DFT results

Hf3ZrO8 [P-1], interstitial Cu by r²SCAN, against HSE06's band edges → donor level below the CBM 0.92 eV, deepest defect transition level, from the nearer of the VBM and CBM 2.30 eV, energy of the defect's acceptor level (E_VBM = 0) 4.59 eV
MnCo3 [Fm-3m] by r²SCAN → ΔE_f -0.10 eV/atom
Sc4In2N [No. 65] by r²SCAN+rVV10 → V/N 19.1 Å3/atom
LuZr5Ge4 [Amm2], (131) surface by the study of adsorption in HSE06+D4 (starting from r²SCAN's structures) → E_ads of CO (HSE06+D4) -3.048 eV
cubic zinc sulfide by r²SCAN+rVV10 → V/N 19.4 Å3/atom [experiment: volume 19.78 Å³/atom (diffraction)]
KGe3AsP2 [Pnma], (102) surface by r²SCAN+rVV10 → surface energy γ 0.56 J/m^2
Ta2O3(TeO3)2 [No. 14] by the study of doping limits (r²SCAN, against HSE06's band edges) → n-type dopability limit below the conduction-band minimum (CBM) 1.01 eV, Fermi-level limit for hole doping, measured upward from the top of the valence band 1.78 eV
Bi8CuSi7O28 [P1] by r²SCAN (remark: the magnetic order is undecided) → magnetic moment 0.07 μB/atom
ZrB12 [Fm-3m], (311) surface by r²SCAN+rVV10 → surface energy γ 3.20 J/m^2
La3NS3 [No. 62] by r²SCAN+D4 → bulk modulus K 58 GPa
LaAsO4 [I41/a] by r²SCAN+rVV10 → E_surf of the energetically most favourable (001) termination 0.967 J/m^2
BaCuScSe3(130) surface [No. 63] by r²SCAN+rVV10 → surface energy γ 0.55 J/m^2
Pd3Te4 [C2/m] by r²SCAN → elongation of the Wulff shape 1.1, equilibrium crystal shape (ECS) flatness 1.513, surface area fraction of the dominant form on the equilibrium crystal shape 32 %, Wulff-averaged surface energy 0.33 J/m^2, E_f of a 5 nm nanoparticle -0.277 eV/atom, Wulff crystal sphericity 0.87
Ca2CdSb2 [Pnma] by r²SCAN → V/N 30.0 Å3/atom [experiment: volume 29.25 Å³/atom (120 K, diffraction)]
HfTi2(20-21) surface [No. 191] by r²SCAN → surface energy γ 2.02 J/m^2
Ca3MgTe4 [No. 166], elements: metals by r²SCAN → formation energy E_f of the most favorable swap defect between two different elements 0.15 eV